First-principles data

At the PET-OMat-S (machine-learned potential) level, Cd1 Ge1 P2 [R3m] shows a volume of 23.9 Å³/atom. Experiment gives Cd1 Ge1 P2 (I-42d) a volume of 22.15 Å³/atom (diffraction). At the LDA level, Zr2SnGeSi2N8 [Pm] shows a volume of 13.2 Å³/atom. According to PBE, Al1 Bi1 O6 Ru1 Ti1 [R3] has a volume of 11.4 Å³/atom. At the MACE-MPA-0 (machine-learned potential) level, TaNbP2 [Pc] shows a volume of 15.5 Å³/atom. According to PBE, Nb1 O4 Ti1 [P-42_1m] has a volume of 11.4 Å³/atom. According to r2SCAN, Al1 N2 Sc1 [P4/mmm] has a volume of 10.1 Å³/atom. At the MACE-MPA-0 (machine-learned potential) level, Li2 Nb1 O6 Ta1 [C2] shows a volume of 12.6 Å³/atom. At the LDA level, Au2 Ir1 Pt1 [P-6m2] shows a volume of 15.5 Å³/atom. According to PBEsol, Au1 Pt1 [R-3m] has a volume of 15.9 Å³/atom. At the PET-OMAD-S (machine-learned potential) level, SnSiGe2 [P3m1] shows a volume of 24.9 Å³/atom. According to r²SCAN+D3(BJ), Bi2 S3 [R-3m] has a volume of 26.1 Å³/atom. When Bi2 S3 (Pnma) is measured, the volume is 25.36 Å³/atom (diffraction). According to PET-OMAD-S (machine-learned potential), SrMg2Bi2 [P-3m1] has a volume of 31.3 Å³/atom.